Calculated properties

Q: What does PBEsol+D3(BJ) give for HgCdSe2 (P3m1)?
A: The lowest q = 0 optical phonon frequency ν_opt (minus sign if imaginary) is 19.69 cm-1.

Q: What does MACE-MPA-0+D3(BJ) (machine-learned potential) give for AlSi2NbO8 (I-4m2, tetragonal) (remark: without LO-TO splitting)?
A: The highest phonon wavenumber at q = 0 (without LO–TO splitting) is 1033 cm-1.

Q: What does r2SCAN meta-GGA give for NiRb2Ge2O6 (C222_1, orthorhombic)?
A: The max. atomic spin moment ms is 1.650 μ_B.

Task: estimate the PBE+U result for SnCoEu4 (F-43m, cubic).
Answer: cell parameter a 14.51 angstrom

Task: estimate the GGA-PBE result for CdHgZnSe3 (Imm2) (-2.25% uniaxial strain along [100]).
Answer: average volume per atom 28 Å^3/atom

Task: estimate the SevenNet-0 (machine-learned potential) result for AlInScYO6 (R3, rhombohedral) (+1.5% uniaxial deformation along [1-100]).
Answer: average volume per atom 12 Å^3/atom

Task: estimate the SevenNet-0+D3(BJ) (machine-learned potential) result for cubic TaNaO3 (Pm-3m, cubic) (-3% uniaxial deformation along [001]).
Answer: average volume per atom 12 Å^3/atom
As measured, unstrained TaNaO3 (Pm-3m) has a volume of 12.15 Å³/atom (diffraction).

Q: What does GGA-PBEsol give for Sc3BN4 (Pm, monoclinic) (at 3 GPa)?
A: The hole effective mass (harmonic mean over directions) is 0.967 m₀.

Q: What does GGA-PBEsol give for TiHfSrBaO6 (Pmm2, orthorhombic)?
A: The average volume per atom is 13 Å^3/atom.

Task: estimate the GGA-PBE result for layered NbLiO2 (biaxial ε∥ = -0.5%, (0001) plane).
Answer: strain energy 0.944 meV per atom and average in-plane stress (tensile positive) -2.626 GPa

Task: estimate the DFT-LDA result for rock salt YN (Fm-3m, cubic) (biaxial ε∥ = -0.8%, (001) plane).
Answer: average volume per atom 14 Å^3/atom
When unstrained YN (Fm-3m) is measured, the volume is 14.50 Å³/atom (diffraction).

Q: What does GGA-PBE give for NbTa2Si6 (C222, orthorhombic) (biaxial ε∥ = -1%, (001) plane)?
A: The cell parameter a is 4.759 angstrom, the b-axis length is 8.246 angstrom, the cell length c is 6.623 angstrom, the crystallographic density Dx is 7.965 g/cm³, the mean nearest-neighbour distance is 2.583 angstrom and the minimum distance from Nb to its nearest neighbors is 2.612 angstrom.